First-principles data

B4 Co4 Lu1 [P42/nmc]
functional: r²SCAN
largest atomic moment: 0.61 μB
magnetisation: 0.00 T
size of the spin polarisation at Fermi level: 0.0 %
lead of parallel spins over the best other order: -5 meV per magnetic atom

Au2 K1 Si2 [I4/mmm]
functional: PBEsol, quasi-harmonic to first order
mean linear thermal expansion at 300 K by PBEsol: 18.7 10⁻⁶/K
mean Grüneisen parameter at 300 K by PBEsol: 2.11
thermal pressure coefficient at 300 K by PBEsol: 4.22 MPa/K

Au1 Be2 In1 Te4 [I-4]
functional: HSE06
theoretical band gap: 1.4 eV

Be1 Cs1 Se3 Y1 [Cmcm]
functional: r2SCAN+rVV10
net moment: 0.0 μB per atom

CsSnH3 [Cm]
functional: r2SCAN+rVV10
theoretical least direct gap: 2.84 eV

S2 Si1 [P21/c]
functional: HSE06
theoretical band gap: 4.1 eV

Al1 P1 S4 [I-4]
functional: HSE06
theoretical band gap: 3.4 eV

α-V2O5
functional: r²SCAN
density: 3.39 g/cm³
cohesive energy: 5.83 eV/atom
experiment: density 3.36 g/cm³ (293 K), cohesive energy 5.68 eV per atom (atomization enthalpy at 298 K, from measured heats, thermochemical cycle)

K4Au6S5 [P-62c]
functional: PBEsol
volume: 26 Å³ per atom
experiment: volume 26.39 Å³/atom (diffraction)

Pt1 Ra2 [P-3m1]
functional: isotropic Eliashberg theory in PBEsol
superconducting temperature by isotropic Eliashberg theory: 0.0 K

Cu2 Hg1 I4 [P-4m2]
functional: r²SCAN
density: 5.81 g/cm³
energy above competing phases: 23 meV/atom
cohesive energy: 2.15 eV/atom
experiment: Cu2 Hg1 I4 (α, F-43m): density 6.116 g/cm³

O2 Pt1 [C2/m], temperature: 300, grain: 20
functional: r²SCAN
mean lattice thermal conductivity with one isotope of each element at 300 K by the Boltzmann equation in r2SCAN: 113.97 W/(m K)
share of the heat-carrying phonons' scattering that is by four-phonon collisions at 300 K by the Boltzmann equation in r2SCAN: 4 %
free path beyond which half of the heat is carried at 300 K by the Boltzmann equation in r2SCAN: 213.2 nm

Ag1 Au2 In4 La1 [P4/mmm]
functional: r²SCAN
net moment: 0.0 μB per atom

NbPb4Se2 [P3m1]
functional: r2SCAN+rVV10
volume: 27 Å³ per atom

Nd2TiO2N2 [Cmce]
functional: r²SCAN
volume: 14 Å³ per atom

Al2 Ca1 Te4 [I422]
functional: r2SCAN+rVV10
volume: 31 Å³ per atom

YHf3S6 [C2/m]
functional: r2SCAN, from the optical spectrum
plasma energy of the free electrons: 4.23 eV

B1 O4 V1 [I-4]
functional: r2SCAN+rVV10
volume: 13 Å³ per atom

Au2 Sb1 Tl1 [P-6m2]
functional: r²SCAN
volume: 24 Å³ per atom

F3 Ga1 H3 N1 [Aem2]
functional: the Bethe-Salpeter equation (on r2SCAN's bands)
binding energy of the lowest singlet exciton by the Bethe-Salpeter equation: 1.195 eV
height of the lowest singlet exciton above the lowest triplet: 520.7 meV

CaHgB4O8 [P-1]
functional: DD-r2SCANH with spin-orbit coupling
excess of the least direct gap over the band gap by DD-r2SCANH: 0.15 eV

PdPS [P2/c], temperature: 300
functional: Boltzmann equation in PET-MAD, on a structure that the potential relaxed and DFT didn't
mean lattice thermal conductivity at 300 K by the Boltzmann equation in a learned potential: 19.07 W/(m K)
lattice thermal conductivity in its best direction at 300 K by the Boltzmann equation in a learned potential: 30.08 W/(m K)
lattice thermal conductivity in its worst direction at 300 K by the Boltzmann equation in a learned potential: 1.46 W/(m K)
ratio of the best direction's lattice thermal conductivity to the worst's at 300 K by the Boltzmann equation in a learned potential: 20.55
mean lattice thermal conductivity with one isotope of each element at 300 K by the Boltzmann equation in a learned potential: 19.75 W/(m K)
mean width of the phonons, as a share of their frequency, at 300 K by the Boltzmann equation in a learned potential: 0.6 %

CsSiBr3 [R3m]
functional: r2SCAN+rVV10
volume: 34 Å³ per atom

Cl6 Hg3 S2 Zr1 [P21/c]
functional: a calculation of effective masses (r2SCAN on HSE06+D3's structure, without spin-orbit coupling)
distance from the holes' edge to the other spin's: 0.00 eV

Cl12 Cs3 Ge3 Sb1 [R3m]
functional: r2SCAN+rVV10
lowest optical vibration at Γ: 20 cm⁻¹
highest vibration at Γ, with the longitudinal shift: 310 cm⁻¹
mean frequency of the polar vibrations: 68 cm⁻¹

S3O8 [P1]
functional: r2SCAN+rVV10
volume: 15 Å³ per atom

Cs3 Na1 Se2 [Cmcm]
functional: HSE06
theoretical least direct gap: 2.54 eV

La1 Ru1 Si3 [I4mm]
functional: r²SCAN
volume: 18 Å³ per atom

P1 Si1 Th2 [R-3m]
functional: r²SCAN
ratio of the second-greatest to the greatest of the three principal plasma energies: 0.92

CsKCl2F2 [P4/mmm]
functional: r²SCAN
electronic permittivity: 2.56
lowest optical vibration at Γ: 14 cm⁻¹
highest vibration at Γ, with the longitudinal shift: 433 cm⁻¹
lowest polar vibration: 34 cm⁻¹
static birefringence: 1.26

FeH [F-43m]
functional: r2SCAN, from the Fermi surface
mean plasma frequency: 5.46 eV

BaCdSi [P63/mmc]
functional: r²SCAN
net moment: 0.0 μB per atom